Computed values

We ran r2SCAN, from the Fermi surface on L12 ScPt3 and found that its average plasma frequency is 4.93 eV. When OsAs4 in C2221 is calculated with Boltzmann equation in r2SCAN, the off-diagonal share of the lattice thermal conductivity at 300 K from r2SCAN Boltzmann transport is 0.56 %, the max-to-min anisotropy ratio of the phonon thermal conductivity at 300 K from r²SCAN BTE calculations is 1.30, the worst-direction phonon thermal conductivity k_ph at 300 K (Boltzmann transport, r2SCAN) is 11.09 W/(m·K), the mean relative spectral width of the phonon modes at 300 K from Boltzmann transport theory at the r²SCAN level is 0.38 % and the lattice thermal conductivity (κ_xx + κ_yy + κ_zz)/3 at 300 K in r2SCAN is 12.3 W/(m·K). We ran LDA on monoclinic AsTeS3 in P21/m, No. 11 and found that its E_form is 0.0 eV atom⁻¹. When triclinic TlV2Cl8 in P-1, No. 2 is calculated with HSE06, the calculated smallest direct band-gap energy E_g,dir is 0.20 eV. We ran r2SCANh on monoclinic Ba4Ce2In2O11 in Pm, No. 6 and found that its calculated smallest direct band-gap energy E_g,dir is 3.41 eV, its calculated band gap in the presence of spin-orbit coupling is 3.28 eV, its density is 6.37 g/cm^3 and its energy relative to competing phases is 17 meV/atom. When monoclinic BiTa3O9 in P21/m, No. 11 is calculated with r2SCAN with the gap of HSE06, with independent particles, the n_max at 450 nm is 2.44. When Li2Cu3Si in R-3m is calculated with r2SCAN, the calculated band gap E_g is 0.0 eV. When hexagonal SrCuP in P63/mmc, No. 194 is calculated with r2SCAN, the degree of current spin polarization (negative when minority-spin dominated) is 0.00 %, the smallest unscreened plasma frequency for any polarisation direction is 0.36 eV, the largest plasma energy ħω_p along any direction is 0.80 eV, the ρλ is 319.9 10⁻¹⁶ Ω m², the ρλ along the best axis is 246.2 10⁻¹⁶ Ω m² and the ρ × λ (worst-case axis) is 798.2 10⁻¹⁶ Ω m². We ran Boltzmann equation in r2SCAN+U on triclinic K2Cu3Ge5O14 in P-1, No. 2 and found that its coherence fraction κ_C/κ_L at 300 K (r2SCAN+U, BTE) is 21.00 % and its average frequency-normalised phonon broadening at 300 K from r2SCAN+U Boltzmann transport calculations is 3.30 %. We ran r2SCAN on a CsCl-type ScPd(221) slab and found that its surface formation energy is 1.4 J m-2. When orthorhombic HfTi2C3 in Immm, No. 71 is calculated with r2SCAN, the width of the hyperbolic energy window is 0.00 eV, the CIELAB chroma is 1, the CIELAB lightness is 73, the color coordinate a* is 1, the CIELAB b* is 1 and the lowest principal plasma energy is 3.67 eV. We ran r2SCAN on W4Mo3 in I4/mmm and found that its total magnetic moment per atom is 0.0 μB/atom. When orthorhombic TaNb in Cmmm, No. 65 is calculated with r2SCAN, the density is 12.60 g/cm^3, the energy relative to competing phases is 9 meV/atom, the E_coh per atom is 7.19 eV atom⁻¹ and the Fermi-level density of states is 1.34 per eV per atom. When cubic Sr3As4O12 in Im-3m, No. 229 is calculated with r2SCAN, from the Fermi surface, the average plasma frequency is 3.63 eV. When monoclinic diindium pentatelluride (In2Te5) in C2/c, No. 15 is calculated with a calculation of effective masses (r2SCAN on HSE06+D3's structure, without spin-orbit coupling), the splitting between the top two valence bands at the VBM is 0.21 eV. When cubic MgCd3S4 in P-43m, No. 215 is calculated with r2SCAN, the shear modulus of elasticity is 18 GPa and the Young's modulus of elasticity is 49 GPa. We ran r2SCAN+U on NiFe2O4 in P4122 and found that its frequency ω of the phonon with the highest infrared intensity is 560 cm^-1, its I_IR of the most intense line is 1591 km/mol per formula unit, its summed intensity of all IR-active modes per unit volume is 75.89 km/mol per Å³, its relative contribution of the strongest band to the total infrared intensity is 29 % and its ω_max(Γ) without LO-TO splitting is 704 cm^-1. Experimentally, NiFe2O4 (spinel, Fd-3m) has a highest zone-centre phonon of 700 cm⁻¹ (powder, Raman). When orthorhombic BaMgTe2O7 in Ama2, No. 40 is calculated with HSE06, the average volume per atom is 14 Å3/atom. Experimentally, it has a volume of 14.04 Å³/atom (296 K, diffraction). We ran Boltzmann equation in r2SCAN, with Be's mass set to 112 on BeSiP2 in I-42d (temperature: 300, mass of: Be, mass: 112.0) and found that its average lattice thermal conductivity at 300 K (BTE, r2SCAN) with the atomic mass of one element changed is 40.85 W/(m·K), its lattice thermal conductivity along the most conductive direction at 300 K (BTE, r2SCAN, atomic mass of one element changed) is 42.87 W/(m·K), its κ_lat along the lowest-conductivity axis (T = 300 K, BTE, r²SCAN, mass of one atomic species changed) is 39.84 W/(m·K), its ratio of maximum to minimum directional lattice thermal conductivity at 300 K from the Boltzmann transport equation with r2SCAN and an altered atomic mass for one element is 1.08, its κ_lat (avg., isotopically pure, 300 K, r2SCAN-BTE, mass of one element modified) is 40.96 W/(m·K) and its mean relative phonon linewidth at 300 K (BTE, r2SCAN, one element's mass changed) is 0.50 %. We ran r2SCAN on Ti3Ru4Si in R-3m and found that its bulk modulus B is 247 GPa. We ran r2SCAN+rVV10 on tetragonal KTlCl4 in I41/a, No. 88 and found that its average volume per atom is 29 Å3/atom. As measured, it has a volume of 30.33 Å³/atom (diffraction). When CsCdI3 in P63/mmc is calculated with HSE06, on the structure from r2SCAN+rVV10, the HSE06 electronic dielectric constant is 3.80. We ran r2SCAN+rVV10 on monoclinic Cu2Ga2Se3S in C2, No. 5 and found that its lattice thermal conductivity κ_a at 300 K from r2SCAN BTE calculations is 7.72 W/(m·K), its r2SCAN lattice thermal conductivity κ_L in the b direction at 300 K from the phonon Boltzmann equation is 7.83 W/(m·K), its r2SCAN BTE lattice thermal conductivity along c at 300 K is 7.18 W/(m·K), its Λ at κ_cum/κ_L = 0.5 (r2SCAN phonon BTE, 300 K) is 207.6 nm, its κ_L (avg., isotopically pure, 300 K, r2SCAN-BTE) is 7.76 W/(m·K) and its four-phonon scattering fraction for heat-carrying modes at 300 K from the Boltzmann transport equation with r2SCAN is 12.8 %. When a monoclinic Ca2Y2Al4O11(20-1) slab in Cm, No. 8 is calculated with r2SCAN (remark: may be polar), the surface formation energy is 1.6 J m-2.